When TiNbC2 in I4_1/amd is calculated with DFT-PBEsol, the atomic volume is 10.5 Å³ per atom.
When rock-salt BaS in Fm-3m is calculated with r²SCAN+D3(BJ), the atomic volume is 32.6 Å³ per atom. Experimentally, it has a volume of 32.58 Å³/atom (diffraction).
When ScCuAs2 in P4/nmm is calculated with DFT (LDA), the atomic volume is 15.9 Å³ per atom.
When alpha-titanium in P6_3/mmc (-2.4% biaxial strain in the (0001) plane) is calculated with DFT-PBE, the atomic volume is 16.9 Å³ per atom. In experiments on unstrained Ti (P63/mmc), the volume is 17.64 Å³/atom (diffraction).
We ran DFT-PBEsol on CaCN2 in R-3m (+1.5% biaxial strain in the (0001) plane) and found that its atomic volume is 14.6 Å³ per atom. Measurements on unstrained CaCN2 (R-3m) find a volume of 14.54 Å³/atom (diffraction).
When L21 ScNi2Ga is calculated with DFT-PBEsol, the atomic volume is 13.2 Å³ per atom. As measured, it has a volume of 13.67 Å³/atom (diffraction).
When face-centered cubic silver is calculated with DFT-PBE, the atomic volume is 17.8 Å³ per atom. Measurements on it find a volume of 17.05 Å³/atom (293 K, diffraction).
When K2Te in Fm-3m (+1% biaxial strain in the (001) plane) is calculated with DFT-PBE, the atomic volume is 47.1 Å³ per atom. In experiments on unstrained K2Te (Fm-3m), the volume is 45.15 Å³/atom (diffraction).
When rhombohedral aluminum carbide (+2.25% uniaxial strain along [0001]) is calculated with PET-OMat-S (machine-learned potential), the atomic volume is 11.9 Å³ per atom. When unstrained Al4C3 (R-3m) is measured, the volume is 11.42 Å³/atom (diffraction).
When BaAlSiH in P3m1 is calculated with DFT (LDA), the atomic volume is 19.8 Å³ per atom.
When ordered In0.5Ga0.5N in R3m (+0.5% uniaxial strain along [0001]) is calculated with PET-OMAD-S (machine-learned potential), the atomic volume is 13.5 Å³ per atom.
We ran rSCAN on B3 beryllium selenide (-0.75% biaxial strain in the (001) plane) and found that its atomic volume is 17.0 Å³ per atom.
When Zr2VN3 in P-3m1 is calculated with DFT-PBE (remark: doubtful), the atomic volume is 11.0 Å³ per atom.
When BaGa2H2 in P-3m1 is calculated with MACE-MPA-0 (machine-learned potential), the atomic volume is 17.8 Å³ per atom. In the lab, it shows a volume of 17.40 Å³/atom (diffraction).
When AlB2-type titanium diboride (+2.4% uniaxial strain along [1-100]) is calculated with DFT (r2SCAN), the atomic volume is 8.7 Å³ per atom. Experimentally, unstrained TiB2 (P6/mmm) has a volume of 8.55 Å³/atom (diffraction).
When SbAl in Pmmn is calculated with DFT (r2SCAN) (remark: doubtful: it relaxed to a cell whose proportions differ from the given one's by over 8%), the atomic volume is 25.8 Å³ per atom. In experiments on SbAl (F-43m), the volume is 28.86 Å³/atom (diffraction).
When IrO2 (iridium oxide) in P4_2/mnm (-1.5% biaxial strain in the (100) plane) is calculated with DFT (r2SCAN), the atomic volume is 10.5 Å³ per atom. In the lab, unstrained IrO2 (P42/mnm) shows a volume of 10.68 Å³/atom (diffraction).
We ran DFT (r2SCAN) on rocksalt titanium carbide and found that its atomic volume is 10.1 Å³ per atom. When TiC (Fm-3m) is measured, the volume is 10.13 Å³/atom (diffraction).
When FeSi-type RuSi in P213 is calculated with PET-OMAD-S (machine-learned potential), the atomic volume is 12.9 Å³ per atom.
When CSi7 in P3m1 is calculated with DFT (LDA), the atomic volume is 17.2 Å³ per atom.
When zincblende beryllium sulfide is calculated with rSCAN, the atomic volume is 14.4 Å³ per atom.
When rhombohedral aluminum fluoride is calculated with PET-OMAD-S (machine-learned potential), the atomic volume is 11.2 Å³ per atom. Experiment gives it a volume of 10.92 Å³/atom (diffraction).
When cubic indium nitride is calculated with SevenNet-0 (machine-learned potential), the atomic volume is 16.2 Å³ per atom. As measured, InN (P63mc) has a volume of 15.39 Å³/atom (diffraction).
We ran GFN1-xTB (tight binding) on ordered Ga0.5Al0.5P in P3m1 and found that its atomic volume is 21.9 Å³ per atom.